titanium tantalum niobium nitride TiTa2Nb3N6 (space group P3m1, no. 156) by HSE06 -> cell volume per atom 10.5 Å3/atom
lanthanum yttrium copper silicide LaYCu2Si2 (space group P-3m1, no. 164) by r2SCAN -> cell volume per atom 20.0 Å3/atom
Cd4HgSe5 (space group R3m), at 8 GPa by r2SCAN -> cell volume per atom 25.7 Å3/atom
Mn2OSe (space group P3m1, no. 156), P = 1 GPa by MACE-MPA-0 (machine-learned potential) -> cell volume per atom 19.7 Å3/atom
half-Heusler MgPdSb (space group F-43m) by r²SCAN+SOC -> cell volume per atom 20.8 Å3/atom
Ba2BrI3 (space group P-4m2, no. 115) by PET-OMat-S+D3(BJ) (machine-learned potential) -> cell volume per atom 44.7 Å3/atom
anticotunnite Li2O by PET-OMAD-S (machine-learned potential) -> cell volume per atom 7.6 Å3/atom [measured: Li2O (Fm-3m): volume 8.19 Å³/atom (diffraction)]
MgZn2Se3 (space group P3m1) by LDA -> cell volume per atom 22.7 Å3/atom
intermetallic Rh3Pt3Au2Zn4 (space group I4/mmm, no. 139) by r2SCAN -> cell volume per atom 14.5 Å3/atom
yttrium scandium indium nitride YScIn2N4 (space group R3m, no. 160), uniaxial strain ε = -3% along [0001] by r2SCAN -> cell volume per atom 12.6 Å3/atom
A15 V3Pt (space group Pm-3n), +1.6% biaxial strain in the (001) plane by CHGNet 0.3.0 (machine-learned potential) -> cell volume per atom 14.1 Å3/atom [measured: unstrained V3Pt (Pm-3n): volume 13.95 Å³/atom (diffraction)]
Sr2BiI (space group R-3m) by PBEsol -> cell volume per atom 39.5 Å3/atom